DFT results

Ru2SrO6 (P6_3/mcm, hexagonal)
functional: DFT-r2SCAN
Neel temperature: 323 K
mean field temperature: 792 K
Curie Weiss temperature: -899 K
magnon bandwidth: 166 meV
expt.: Ru2SrO6 (P-31m): Néel temperature = 565 K (by neutron diffraction and magnetisation, on a powder)

WNiSr2O6 (I4/m, tetragonal)
functional: r2SCAN+U
Neel temperature: 35 K
mean field temperature: 48 K
Curie Weiss temperature: -54 K
magnon bandwidth: 13 meV
fastest magnon speed: 9.2 km/s
expt.: Néel temperature = 56 K (from the magnetic susceptibility, on a polycrystal), Curie-Weiss temperature = -175 K

RuCs3Cl7 (P4/mbm, tetragonal)
functional: r2SCAN+rVV10
Neel temperature: 12 K
mean field temperature: 18 K
Curie Weiss temperature: 0.036 K
magnon bandwidth: 6.9 meV
fastest magnon speed: 2.5 km/s
slowest magnon speed: 1.7 km/s

K2ReI6 (P21/c)
functional: r2SCAN+rVV10
Neel temperature: 17 K
mean field temperature: 31 K
Curie Weiss temperature: -78 K
magnon bandwidth: 9.4 meV
fastest magnon speed: 7.9 km/s
slowest magnon speed: 1.8 km/s

Ba3Fe2WO9 (P-3m1)
functional: DFT-r2SCAN
Neel temperature: 458 K
mean field temperature: 930 K
Curie Weiss temperature: -939 K
magnon bandwidth: 102 meV
fastest magnon speed: 37 km/s
slowest magnon speed: 15 km/s

TiVO3 (R3c)
functional: DFT-r2SCAN
Neel temperature: 210 K
mean field temperature: 300 K
Curie Weiss temperature: -314 K
magnon bandwidth: 60 meV
fastest magnon speed: 19 km/s

CrCo5O12 (P-1, triclinic)
functional: r2SCAN+U+rVV10
Neel temperature: 66 K
mean field temperature: 160 K
Curie Weiss temperature: 26 K
magnon bandwidth: 104 meV
fastest magnon speed: 15 km/s

CoUO4 (Imma)
functional: r2SCAN+U
Neel temperature: 10 K
mean field temperature: 15 K
Curie Weiss temperature: 2.5 K
magnon bandwidth: 3.8 meV
fastest magnon speed: 1.2 km/s
slowest magnon speed: 0.51 km/s
expt.: Néel temperature = 12 K (orthorhombic), Curie-Weiss temperature = -23 K (for Co)

VMnO4 (Cmcm, orthorhombic)
functional: r2SCAN+U
Neel temperature: 57 K
mean field temperature: 99 K
Curie Weiss temperature: 41 K
magnon bandwidth: 23 meV
fastest magnon speed: 2.8 km/s
slowest magnon speed: 1.4 km/s

Ba2Mn(AsO4)2 (P-1)
functional: r2SCAN+U
Neel temperature: 1.6 K
mean field temperature: 7.1 K
Curie Weiss temperature: -7.5 K
magnon bandwidth: 0.75 meV
fastest magnon speed: 0.59 km/s
slowest magnon speed: 0.04 km/s

MnAg2SiS4 (I-42m, tetragonal)
functional: DFT-r2SCAN
Neel temperature: 9.3 K
mean field temperature: 21 K
Curie Weiss temperature: -33 K
magnon bandwidth: 2.8 meV
fastest magnon speed: 2.3 km/s

FeTlFr2O4 (I-4, tetragonal)
functional: DFT-r2SCAN
Neel temperature: 81 K
mean field temperature: 121 K
Curie Weiss temperature: -229 K
magnon bandwidth: 19 meV
fastest magnon speed: 12 km/s
slowest magnon speed: 5.4 km/s

MnPS3 (P2_1/c, monoclinic)
functional: DFT-r2SCAN
Neel temperature: 126 K
mean field temperature: 177 K
Curie Weiss temperature: -189 K
magnon bandwidth: 19 meV
fastest magnon speed: 9.9 km/s
slowest magnon speed: 6.8 km/s
expt.: MnPS3 (C2/m): Néel temperature = 78 K (roughly, from the magnetic susceptibility, on a single crystal), Curie-Weiss temperature = -217 K, highest magnon energy = 11.55 meV (at 1.8 K, by inelastic neutron scattering, on a single crystal)

Ni3Li2TeO8 (C2/m, monoclinic)
functional: r2SCAN+U
remark: Some of its fitted couplings may be false, so none of these values can be relied on
Neel temperature: 34 K
mean field temperature: 51 K
Curie Weiss temperature: 27 K
magnon bandwidth: 34 meV
fastest magnon speed: 3.2 km/s
slowest magnon speed: 2.0 km/s

Cu2K3O4 (Cmcm, orthorhombic)
functional: DFT-r2SCAN
Neel temperature: 10 K
mean field temperature: 34 K
Curie Weiss temperature: -35 K
magnon bandwidth: 17 meV
fastest magnon speed: 13 km/s

CuSbO3F (P-1, triclinic)
functional: r2SCAN+U
Neel temperature: 8.4 K
mean field temperature: 29 K
Curie Weiss temperature: -39 K
magnon bandwidth: 14 meV
fastest magnon speed: 6.8 km/s
slowest magnon speed: 1.3 km/s